First-principles data

Ga3TeSe2 [#8] by rVV10 -> volume 28 Å3/atom
BaCaIrAgN [Imma], +0.5% biaxial strain in the (001) plane by r²SCAN+SOC -> density of states within about 0.2 eV of the Fermi energy 0.432 states/eV per atom
La2Au3Ag [#25] by r²SCAN+D3(BJ) -> density of states within about 0.2 eV of the Fermi energy 0.749 states/eV per atom
ordered Cs1.5Li1.5Bi [#166] by GGA-PBEsol (remark: without LO-TO splitting) -> top zone-centre optical mode 416 cm-1
Na4AgCl5 [#166] by optPBE-vdW -> volume 22 Å3/atom
InN [#216], +1.2% axial strain in the [111] direction by MS0 -> volume 16 Å3/atom [experiment: unstrained InN (P63mc): volume 15.39 Å³/atom (diffraction)]
Fe3Mo3Ge2 [#155] by HSE06 hybrid DFT (remark: doubtful) -> volume 14 Å3/atom
Ag2ZnSiSTe3 [#8] by r2SCAN meta-GGA -> hole conductivity effective mass (directional harmonic mean) 0.522 mₑ
Ti6Sn2O [#164] by GGA-PBEsol -> volume 16 Å3/atom
BaSr2ZrAl2O9 [#164] by GGA-PBEsol -> calculated Eg 0.0 eV
KAuH2 [#71] by PET-OMAD-S (machine-learned potential) -> volume 18 Å3/atom
NaCaAt3 [P63/mmc], at 3 GPa by GGA-PBEsol (remark: without LO-TO splitting) -> top zone-centre optical mode 277 cm-1
PtN2O2 [#166], at 2 GPa by r²SCAN+D3(BJ) -> calculated smallest direct gap 2.671 eV
LiAg2NbSe3S [#8] by PBE0 -> calculated Eg 2.9 eV
BaSnZnSb2 [Cmc21], at 1 GPa by BEEF-vdW -> volume 32 Å3/atom
HfAg [#11] by GGA-PBEsol (remark: doubtful: it relaxed to a cell whose proportions differ from the given one's by over 8%; without LO-TO splitting) -> top zone-centre optical mode 195 cm-1
wurtzite GaN by GGA-PBEsol -> lowest Γ-point phonon frequency excluding acoustic modes (imaginary reported as negative) 137.9 cm-1, mean phonon thermal conductivity κph at a temperature of 300 K 216.4 W/m-K, 300 K lattice thermal conductivity (LTC) transverse to the c axis 219.3 W/m-K, κL,c(300 K) 210.5 W/m-K, lattice thermal conductivity (κxx + κyy + κzz)/3 at 300 K with one isotope per element 294.2 W/m-K [experiment: thermal conductivity 2 W/(cm K) (wurtzite), thermal conductivity 2 W/(cm K) (single crystal, 1e+18 carriers per cm³, in the basal plane, 298 K, n-type, laser flash), thermal conductivity 200 W/(m K) (along c)]
Ag2WSe4 [#121] by rev-vdW-DF2 -> lowest Γ-point phonon frequency excluding acoustic modes (imaginary reported as negative) 35.33 cm-1
TaHfC [#2] by GGA-PBEsol (remark: doubtful: the cell's symmetry or starting geometry may have kept it from a lower structure) -> length of lattice vector a 3.150 angstrom, b 5.512 angstrom, c 5.932 angstrom, avg. NN distance rNN 2.194 angstrom
Co3Al [#225] by r2SCAN meta-GGA -> volume 11 Å3/atom
CaRh2GaSi [#107], at 5 GPa by DFT-LDA -> density of states within about 0.2 eV of the Fermi energy 0.412 states/eV per atom
Au3Ag2 [C2/m] by r2SCAN meta-GGA (remark: without LO-TO splitting) -> top zone-centre optical mode 149 cm-1
TaMoSi [#69] by HSE06 hybrid DFT -> ΔEf -0.5 eV atom⁻¹
Sb4Se4BrCl3 [#156], -3.6% axial strain in the [1-100] direction by MACE-MPA-0+D3(BJ) (machine-learned potential) -> lowest Γ-point phonon frequency excluding acoustic modes (imaginary reported as negative) 26.73 cm-1
Ba2SrPbPt2O6 [#8], (010)-plane biaxial strain: -1.6% by SevenNet-l3i5 (machine-learned potential) (remark: without LO-TO splitting) -> top zone-centre optical mode 509 cm-1
La3Au3Sb2AsH3 [#146] by PET-MAD-S 1.6 (machine-learned potential) -> transverse acoustic velocity vT in polycrystalline form 1.789 km/s, Debye temperature from elastic constants 218.9 K
ordered InBr0.25Cl0.75 [#8] by r2SCAN meta-GGA -> orientationally averaged electronic relative permittivity εr,∞ 6.052, long-wavelength index of refraction (isotropic average) 2.460
Rb2MnI5Br [#107] by SevenNet-l3i5 (machine-learned potential) -> ΔEf -1.0 eV atom⁻¹
LuPt2Si2 [#139] by GGA-PBEsol -> ΔEf -1.0 eV atom⁻¹
rhombohedral Bi, -1.5% axial strain in the [1-100] direction by PET-OMat-S (machine-learned potential) -> strain energy per atom 0.944 meV atom⁻¹, uniaxial stress σ (positive in tension) -0.597 GPa
Ba4TeO3 [Pm-3m] by GGA-PBEsol (remark: doubtful: the cell and its end members may not have kept one structure) -> formation energy referenced to the Fm-3m phases of BaO and BaTe 531.9 meV atom⁻¹
Ca3Tl3SeS2Cl3 [Cm] by r²SCAN+rVV10 -> volume 28 Å3/atom